Calculated properties

Crystal & Symmetry & System & Functional & Remark & Result & experiment \\
\hline
Ca3La4O9 & Cc & - & r²SCAN & - & ΔH$_f$ -3.44 eV per atom & - \\
Ce1 Rb1 Te2 (10$\bar{1}$1) & R$\bar{3}$m, No. 166 & - & r²SCAN & - & γ$_{surf}$ 0.42 J m-2 & - \\
Ag1 Pd14 Sb1 & P4/mmm, No. 123 & species: O2 & r²SCAN & - & negative of the reaction energy for O$_2$ uptake 2.57 eV per molecule; O$_2$ uptake by weight in the first reaction step 1.9 % & - \\
O4 Se1 Te1 & Ima2, No. 46 & - & HSE06 & - & ΔH$_f$ -0.81 eV per atom & - \\
MoSi2-type Zr$_2$Pd & I4/mmm, No. 139 & - & PBEsol & - & calculated density 8.24 g/cm^3; energy relative to competing phases -36 meV/atom; density of states at the Fermi level 0.65 per eV per atom & Zr2Pd (amorphous): density 7.85 g/cm³ (melt-spun metallic glass, nominal composition) \\
Ge1 Mg1 Pt2 & Cmcm, No. 63 & - & r²SCAN & - & bulk modulus 146 GPa & - \\
ZrNbO4 & C2/m & (40-1) surface & r²SCAN & - & γ$_{surf}$ 1.04 J m-2 & - \\
wurtzite beryllium oxide & - & - & evGW0 & - & calculated VBM–CBM gap 11.51 eV & band gap 10.6 eV \\
Al1 C2 Ga1 Hf4 & P$\bar{6}$m2, No. 187 & - & LDA & - & magnetic moment 0.00 μ_B/atom & - \\
Hf3 Sn1 (10$\bar{1}$0) & P6$_3$/mmc, No. 194 & - & r2SCAN+rVV10 & - & workfunction 4.15 eV & - \\
ordered TiGe$_{0.5}$Si$_{1.5}$ & Pmmn, No. 59 & - & PBEsol & - & modulus of rigidity (G) 106 GPa; Young modulus 253 GPa & - \\
Al12 Ca1 (301) & I4/mmm, No. 139 & - & r²SCAN & - & γ$_{surf}$ 0.94 J m-2 & - \\
Ag1 Ga2 Lu1 (010) & Cmcm, No. 63 & - & r²SCAN & - & workfunction 4.34 eV & - \\
Cs2 K4 O5 Zn2 (101) & P4$_2$/mnm, No. 136 & - & r²SCAN & - & ionization potential 2.40 eV & - \\
Ca1 Hg1 O2 (01$\bar{1}$2) & R$\bar{3}$m, No. 166 & - & PET-MAD, on structures that it relaxed and DFT didn't & on (01−12), O next to Ca, H to O & energy barrier for H$_2$O(ads) dissociation from a machine learning force field (MLFF), with structures optimised by the same model 0.63 eV; H$_2$O dissociation TS energy from a machine-learning potential on structures it optimized -0.08 eV; MLIP energy of adjacent coadsorbed H$_2$O fragments (MLIP-relaxed structures) -0.44 eV & - \\
N5 Ta4 (001) & I4/m, No. 87 & - & r²SCAN & on (001), next to N and Ta & DFT-r2SCAN reaction barrier for H$_2$ dissociation from the adsorbed molecular precursor 0.60 eV; energy barrier for dissociating gaseous H$_2$ on the surface (r²SCAN) 0.374 eV; r2SCAN final-state (FS) energy of H$_2$ split into neighbouring adsorbates -0.31 eV; E$_{TS}$(H$_2$ dissociation, r²SCAN) 0.37 eV & - \\
Cu3Nb2O8 & P-1 & - & r2SCANh & - & calculated direct band gap 2.60 eV; calculated E$_g$^SOC 2.56 eV; calculated density 5.64 g/cm^3; energy relative to competing phases 2 meV/atom & Cu3Nb2O8 (P-1): band gap 2.5 eV (film, 145 nm, 295 K, UV-vis absorption edge) \\
Be15 Ge16 P32 Pb1 & P$\bar{4}$, No. 81 & - & HSE06 & - & ΔH$_f$ -0.28 eV per atom & - \\
ordered Mg$_{0.75}$Hg$_{0.25}$S & P$\bar{4}$3m, No. 215 & - & HSE06 & - & calculated direct band gap 2.98 eV; calculated E$_g$^SOC 2.94 eV & - \\
Cs12 F28 Fe1 Ir3 & Immm, No. 71 & - & r²SCAN & - & cell volume per atom 20.6 A^3/atom & - \\
CaY6Te8 & Fm-3m & - & r2SCAN+rVV10 & - & bulk modulus 58 GPa & - \\
As1 Ce1 S1 & Pnma, No. 62 & - & r²SCAN & - & cell volume per atom 23.0 A^3/atom & - \\
Ca1 N2 Zr1 & R$\bar{3}$m, No. 166 & - & HSE06 & - & calculated direct band gap 2.13 eV & - \\
ZnTa2O6 & Pbcn & interstitial As & the study of a defect (r2SCAN, against HSE06's band edges) & - & E$_f$(defect) at E$_F$ = (E$_V$ + E$_C$)/2 for the most favorable chemical potentials 0.71 eV; energy to form the interstitial from its elemental reservoir at a mid-gap Fermi level 0.71 eV & - \\